Simulation summary

r2SCAN run on ordered Mg0.5Cd0.5O (space group #122) finished: V/N = 13.8 Å3/atom
r2SCAN run on Heusler Ni2MnSb (space group #225) finished: V/N = 13.7 Å3/atom; vs experiment: volume = 13.50 Å³/atom (diffraction)
PBEsol run on Ga3InNSb3 (space group #156) finished: V/N = 25.5 Å3/atom
PBEsol run on CuInO2 (space group Pna21) finished: V/N = 14.0 Å3/atom; vs experiment: CuInO2 (R-3m): volume = 13.60 Å³/atom (diffraction)